- tetragonal IrCr8 (I4/mmm, no. 139): DFT (r2SCAN) (remark: doubtful: the reference from which the result counts may be unsound) formation energy 0.26 eV atom⁻¹
- tetragonal BiNa2CsSe4 (I-42m, no. 121): DFT-LDA formation energy -0.66 eV atom⁻¹
- rhombohedral Zn2PdMg4 (R-3m, no. 166): MACE-MPA-0 (machine-learned potential) formation energy -0.25 eV atom⁻¹
- rhombohedral sodium acid fluoride (NaHF2) (R-3m, no. 166): RPA@r2SCAN (remark: doubtful: it includes the strain energy of another functional's geometry) formation energy -2.35 eV atom⁻¹; vs lab value: formation enthalpy -920.5 kJ/mol (298.15 K, evaluated thermochemical table)
- W4Te3Se5 (Cm): rev-vdW-DF2 formation energy -0.35 eV atom⁻¹
- Be3Zn3Se4Te2 (P3m1): DFT (PBEsol) formation energy -0.52 eV atom⁻¹
- tetragonal Sn2Ru (P4/mmm, no. 123): OFR2 formation energy -0.08 eV atom⁻¹
- monoclinic Hg2PtPd2O8 (C2/m, no. 12): MACE-MPA-0 (machine-learned potential) formation energy -0.52 eV atom⁻¹
- tetragonal CuCoTi2 (P4/mmm, no. 123): r2SCAN+rVV10 (remark: doubtful) formation energy -0.24 eV atom⁻¹
- orthorhombic PtV5Nb3 (Imm2, no. 44): PET-OMat-S (machine-learned potential) formation energy -0.13 eV atom⁻¹
- Gd3HfO (P-4m2): DFT (r2SCAN) formation energy -1.08 eV atom⁻¹
- monoclinic Sn2Sb2O7 (C2/m, no. 12): SevenNet-0 (machine-learned potential) formation energy -1.29 eV atom⁻¹
- cubic Co7Ge (Fm-3m, no. 225): optB86b-vdW (remark: doubtful: it includes the strain energy of another functional's geometry) formation energy -0.01 eV atom⁻¹
- SnSi7C2 (Cm): rVV10 (remark: doubtful: it includes the strain energy of another functional's geometry) formation energy 0.26 eV atom⁻¹
- monoclinic BiZrPt16 (C2/m, no. 12): hybrid DFT (HSE06) formation energy -0.33 eV atom⁻¹
- trigonal CsScTe2O8 (P-3m1, no. 164): hybrid DFT (HSE06) formation energy -1.62 eV atom⁻¹
- hexagonal Co3TaB2 (P6/mmm, no. 191): DFT (r2SCAN) formation energy -0.34 eV atom⁻¹
- cubic AlNi7 (Fm-3m, no. 225): optB86b-vdW formation energy -0.21 eV atom⁻¹
- CsRbZn2SbP (P-3m1): DFT (PBEsol) formation energy -0.33 eV atom⁻¹
- monoclinic Pb3Sn2STe4 (C2/m, no. 12): SevenNet-l3i5 (machine-learned potential) formation energy -0.38 eV atom⁻¹
- trigonal Pb2SnPd9 (P-3m1, no. 164): r2SCAN+rVV10 (remark: doubtful: it includes the strain energy of another functional's geometry) formation energy -0.41 eV atom⁻¹
- trigonal InNiAu2Co (P3m1, no. 156): DFT (r2SCAN) (remark: doubtful: it includes the strain energy of another functional's geometry) formation energy 0.23 eV atom⁻¹
- orthorhombic Ni7PtCoFe3 (Pmm2, no. 25): DFT (PBEsol) formation energy -0.09 eV atom⁻¹
- orthorhombic Ir2Cr (Cmcm, no. 63): hybrid DFT (HSE06) (remark: doubtful: it includes the strain energy of another functional's geometry) formation energy 0.20 eV atom⁻¹
- hexagonal SnYGe (P63/mmc, no. 194): RPA@r2SCAN formation energy -0.36 eV atom⁻¹
- HgHfN2 (P3m1): hybrid DFT (HSE06) (remark: doubtful: two programs disagree under PBEsol) formation energy -0.52 eV atom⁻¹
- monoclinic NiPd2CoSi4 (Pm, no. 6): DFT (PBEsol) formation energy -0.60 eV atom⁻¹
- Ag2Bi2O2SSe (P4mm): rev-vdW-DF2 formation energy -0.74 eV atom⁻¹
- ZrTa5C4 (P3m1): PET-OMAD-S (machine-learned potential) formation energy -0.49 eV atom⁻¹
- tetragonal Co11Hf9 (I4/m, no. 87): MACE-MPA-0 (machine-learned potential) formation energy -0.35 eV atom⁻¹
- rhombohedral Au3Pt4 (R3, no. 146): DFT (r2SCAN) formation energy 0.05 eV atom⁻¹
- tetragonal Au3Ag5 (P4/mmm, no. 123): AM05 (remark: doubtful: it includes the strain energy of another functional's geometry) formation energy -0.01 eV atom⁻¹